First-principles data

| Compound | Space group | Theory | Volume [Å³/atom] | expt. |
|---|---|---|---|---|
| AlInScN$_{3}$ | Imm2, #44 | MACE-MPA-0 (machine-learned potential) | 11.0 | - |
| NiAs-type SnPt | P6$_{3}$/mmc, #194 | MACE-MPA-0 (machine-learned potential) | 20.9 | volume 19.91 Å³/atom (diffraction) |
| L11 PtCo | - | EAM (force field) | 12.9 | PtCo (P4/mmm): volume 13.34 Å³/atom (diffraction) |
| Sn$_{3}$ZrSe$_{8}$ | P$\bar{3}$m1, #164 | PBE+D3(BJ) | 25.2 | - |